{"formula": "hexagonal La2O2S", "sg": "P-3m1", "xc": "vdW-DF3-opt2", "formation energy [eV/atom]": -3.34, "experimental value": "formation enthalpy = -1724 kJ/mol (powder, average of compiled experimental values)"}
{"formula": "B1 calcium telluride", "xc": "PBE", "formation energy [eV/atom]": -1.66, "experimental value": "formation enthalpy = -263.6 kJ/mol, or -1.366 eV/atom (B1, 298.15 K)"}
{"formula": "C2 Ca1 K2 O6", "sg": "R-3m", "xc": "rVV10", "formation energy [eV/atom]": -2.15}
{"formula": "K1 O6 Te2 Y1", "sg": "Pnma", "xc": "RPBE", "formation energy [eV/atom]": -1.76}
{"formula": "antifluorite potassium sulphide", "xc": "revPBE", "formation energy [eV/atom]": -1.03, "experimental value": "formation enthalpy = -376 kJ/mol (298 K)"}
{"formula": "thallium lead iodide", "sg": "Cmcm", "xc": "r²SCAN0", "formation energy [eV/atom]": -0.82}
{"formula": "Ce1 Cl1 Mo1 O4", "sg": "Pc", "xc": "vdW-DF3-opt2", "formation energy [eV/atom]": -2.65}
{"formula": "KBaB5O9", "sg": "P21/c", "xc": "revPBE+D3", "formation energy [eV/atom]": -2.50}
{"formula": "phenakite (beryllium silicate)", "xc": "PET-MAD (a learned potential that was trained on r²SCAN), at its own relaxed structure and not DFT's", "formation energy [eV/atom]": -3.02, "experimental value": "formation enthalpy = -2149.3 kJ/mol (298.15 K)"}
{"formula": "Ag2VI3O11", "sg": "Pbca", "xc": "r²SCAN", "formation energy [eV/atom]": -0.74}
{"formula": "Cs2 Hg3 I8", "sg": "Cm", "xc": "B3LYP", "remark": "it relaxed far from the starting structure", "formation energy [eV/atom]": -0.81}
{"formula": "L12 TiRh₃", "xc": "r²SCAN", "formation energy [eV/atom]": -0.67}